Calculations on cubic AgBaLaTeO6 [F-43m] with r2SCAN+D4 yield a volume of 14 Å³/atom.

Calculations on double perovskite LiLa<sub>2</sub>RuO<sub>6</sub> (-2.25% isotropic strain within the (010) plane) with PET-OMat-S (machine-learned potential) yield an energy relative to the unstrained cell of 7.187 meV/atom and a mean in-plane stress, positive in tension of -4.216 GPa.

With DFT-PBEsol, we obtain for WMoC2 [P63/mmc] (+0.75% biaxial strain in the (0001) plane) a lattice constant a of 2.918 Å, a lattice constant c of 11.31 Å, a density of 12.10 g/cm³, a mean distance to the nearest neighbour of 2.192 Å, a shortest distance from W to its first shell of neighbours of 2.212 Å and a longest distance from W to its first shell of neighbours of 2.212 Å. In experiments on unstrained WMoC2 (hexagonal P6_3/mmc, P63/mmc), a = 2.907, c = 11.372 Å (ceramic, X-ray diffraction).

With PBE+D3, we obtain for BaSnO<sub>2</sub> [No. 99] (-2.25% isotropic strain within the (001) plane) an energy relative to the unstrained cell of 4.172 meV/atom and a mean in-plane stress, positive in tension of -1.539 GPa.